SnZrSe4 (space group I-4, no. 82) | PBEsol | lattice constant a 5.777 Å | lattice constant c 10.92 Å | density 4.792 g/cm³ | mean distance to the nearest neighbour 2.541 Å | mean distance from Se to its 2 nearest neighbours 2.547 Å
KBaSb (space group P63/mmc) | HSE06 | lattice constant a 6.031 Å | lattice constant c 7.441 Å | density 4.225 g/cm³ | mean distance to the nearest neighbour 3.562 Å | mean distance from K to its 14 nearest neighbours 3.915 Å
AgAu2RhMg4 (space group R-3m, no. 166) | r2SCAN | lattice constant a 4.537 Å | lattice constant c 22.48 Å | density 8.726 g/cm³ | mean distance to the nearest neighbour 2.736 Å | mean distance from Au to its 14 nearest neighbours 2.974 Å
ordered RbTe0.5Se0.5S2 (space group P1, no. 1) | PBEsol | lattice constant a 6.033 Å | lattice constant b 6.234 Å | lattice constant c 7.131 Å | density 3.455 g/cm³ | mean distance to the nearest neighbour 2.466 Å | mean distance from Rb to its 9 nearest neighbours 3.526 Å
zinc-blende gallium nitride (space group F-43m, no. 216) | r2SCAN | lattice constant a 4.506 Å | density 6.077 g/cm³ | mean distance to the nearest neighbour 1.951 Å | mean distance from Ga to its 4 nearest neighbours 1.951 Å [experimental value: a = 4.52 Å (cubic, 300 K), density 6.095 g/cm³ (zincblende)]
Ti4GeC2P (space group P-6m2, no. 187) | r2SCAN | lattice constant a 3.144 Å | lattice constant c 12.15 Å | density 5.094 g/cm³ | mean distance to the nearest neighbour 2.264 Å | mean distance from C to its 6 nearest neighbours 2.152 Å
Ir5W (space group Cmmm, no. 65) | PBEsol | lattice constant a 3.856 Å | lattice constant b 11.50 Å | lattice constant c 3.870 Å | density 22.15 g/cm³ | mean distance to the nearest neighbour 2.685 Å | mean distance from Ir to its 12 nearest neighbours 2.729 Å
D03 GaFe3 (space group Fm-3m, no. 225) | PBEsol | lattice constant a 5.667 Å | density 8.661 g/cm³ | mean distance to the nearest neighbour 2.454 Å | mean distance from Ga to its 8 nearest neighbours 2.454 Å [experimental value: a = 5.812 Å]
cubic calcium metagermanate perovskite | HSE06 | lattice constant a 3.731 Å | density 5.139 g/cm³ | mean distance to the nearest neighbour 2.020 Å | mean distance from Ca to its 12 nearest neighbours 2.638 Å [experimental value: CaGeO3 (perovskite, Pnma): density 5.17 g/cm³]
Ga2Pt2La (space group P4/nmm, no. 129) | r2SCAN | lattice constant a 4.356 Å | lattice constant c 10.28 Å | density 11.38 g/cm³ | mean distance to the nearest neighbour 2.676 Å | mean distance from La to its 16 nearest neighbours 3.346 Å
InPdPtY (space group P63mc, no. 186) | r2SCAN | lattice constant a 4.562 Å | lattice constant c 8.984 Å | density 10.36 g/cm³ | mean distance to the nearest neighbour 2.812 Å | mean distance from Pd to its 11 nearest neighbours 2.952 Å
Al3CoRh2 (space group Cmmm, no. 65) | PBEsol | lattice constant a 4.150 Å | lattice constant b 12.43 Å | lattice constant c 2.946 Å | density 7.553 g/cm³ | mean distance to the nearest neighbour 2.509 Å | mean distance from Al to its 8 nearest neighbours 2.544 Å
RhNaSe2 (space group R-3m, no. 166) | r2SCAN | lattice constant a 3.778 Å | lattice constant c 19.76 Å | density 5.790 g/cm³ | mean distance to the nearest neighbour 2.635 Å | mean distance from Rh to its 6 nearest neighbours 2.520 Å
Ag2BaGe2 (space group I4/mmm, no. 139) | r2SCAN | lattice constant a 4.627 Å | lattice constant c 10.72 Å | density 7.209 g/cm³ | mean distance to the nearest neighbour 2.792 Å | mean distance from Ba to its 16 nearest neighbours 3.523 Å [experimental value: a = 4.58, c = 10.69 Å (ThCr2Si2 type)]
ZnPbSe2, 2D sheet, bilayer, 180° twist, Se above a hollow site | rev-vdW-DF2 | lattice constant a 4.047 Å | mean distance to the nearest neighbour 2.585 Å | height between the outermost atoms 12.63 Å | spacing of the two layers' centres 7.713 Å
Sc2Al (space group P63/mmc) | r2SCAN | lattice constant a 4.891 Å | lattice constant c 6.168 Å | density 3.037 g/cm³ | mean distance to the nearest neighbour 2.911 Å | mean distance from Sc to its 11 nearest neighbours 3.140 Å [experimental value: a = 4.888, c = 6.166 Å (Ni2In type, powder, X-ray diffraction)]
In2O, sheet, two layers, turned 180°, In over In | r²SCAN+D3(BJ) | lattice constant a 3.176 Å | mean distance to the nearest neighbour 2.411 Å | height between the outermost atoms 9.906 Å | spacing of the two layers' centres 6.747 Å
SnPbTe2 (space group R3m, no. 160) | HSE06 | lattice constant a 4.446 Å | lattice constant c 24.45 Å | density 6.917 g/cm³ | mean distance to the nearest neighbour 3.064 Å | mean distance from Te to its 6 nearest neighbours 3.292 Å